Computed values

| compound | symmetry | case | functional | V/N [Å^3/atom] | observed |
|---|---|---|---|---|---|
| Y<sub>0.25</sub>Hf<sub>0.75</sub>IrGe | Pnma, #62 | randomly substituted solid solution | r2SCAN meta-GGA | 16.9 | - |
| Mg<sub>0.75</sub>Ni<sub>0.25</sub>PdF<sub>6</sub> | R-3, #148 | randomly substituted solid solution | r²SCAN+U | 11.9 | - |
| Ti2Al0.25In0.75C | P63/mmc | random alloy | r2SCAN meta-GGA | 14.7 | - |
| CrSeS | P-3m1, #164 | - | r²SCAN+rVV10 | 18.7 | - |
| Sn<sub>0.364</sub>Pb<sub>0.636</sub>S | Fm-3m, #225 | randomly substituted solid solution | r²SCAN+rVV10 | 25.8 | - |
| TaV<sub>2</sub>O<sub>6</sub> | Amm2, #38 | - | r²SCAN+U | 10.7 | - |
| Ag<sub>2</sub>In<sub>2</sub>TeSe<sub>3</sub> | C2, #5 | - | r²SCAN+rVV10 | 29.0 | - |
| Zn<sub>0.25</sub>Ni<sub>0.75</sub>WO<sub>4</sub> | P2/c, #13 | randomly substituted solid solution | r²SCAN+U | 10.8 | - |
| 1T-CrSe<sub>2</sub> | - | - | r²SCAN+rVV10 | 20.3 | - |
| C<sub>14</sub>H<sub>14</sub>Cl<sub>2</sub>CuN<sub>2</sub> | P-1, #2 | - | r²SCAN+rVV10 | 10.3 | - |
| Cu2ZnGeS1.5Se2.5 | I-42m | random alloy | r2SCAN meta-GGA | 20.5 | - |
| BaSn<sub>0.905</sub>Ti<sub>0.095</sub>O<sub>3</sub> | Pm-3m, #221 | randomly substituted solid solution | r2SCAN meta-GGA | 14.0 | - |
| CaRu<sub>0.25</sub>Sn<sub>0.75</sub>O<sub>3</sub> | Pnma, #62 | randomly substituted solid solution | r2SCAN meta-GGA | 12.1 | - |
| Cr<sub>0.5</sub>Nb<sub>0.5</sub> | Im-3m, #229 | randomly substituted solid solution | r2SCAN meta-GGA | 15.6 | - |
| ZnSeO3·H2O | P21/c | - | r²SCAN+rVV10 | 10.8 | - |
| ErNiB<sub>4</sub> | Pbam, #55 | - | r2SCAN meta-GGA | 9.4 | ErNiB4 (I4/mmm): volume = 9.97 Å³/atom (diffraction) |
| Ta2NiS5 | Cmcm | - | r²SCAN+rVV10 | 19.7 | - |
| BaScPt | P4/nmm | - | r²SCAN+rVV10 | 30.6 | - |
| ReCl<sub>3</sub> | R-3m, #166 | - | r²SCAN+rVV10 | 25.5 | volume = 26.13 Å³/atom (diffraction) |
| Sr<sub>3</sub>Sn<sub>2</sub>O<sub>7</sub> | Cmcm, #63 | - | r2SCAN meta-GGA | 14.2 | volume = 14.12 Å³/atom (diffraction) |
| Nb<sub>0.25</sub>V<sub>0.75</sub>B<sub>2</sub> | P6/mmm, #191 | randomly substituted solid solution | r2SCAN meta-GGA | 8.2 | - |
| MnNi<sub>0.5</sub>Pd<sub>0.5</sub> | P4/mmm, #123 | randomly substituted solid solution | r2SCAN meta-GGA | 13.4 | - |
| HfTiN<sub>2</sub> | R-3m, #166 | - | r2SCAN meta-GGA | 10.6 | - |
| Ca<sub>0.767</sub>Sc<sub>0.233</sub>S | Fm-3m, #225 | randomly substituted solid solution | r2SCAN meta-GGA | 21.6 | - |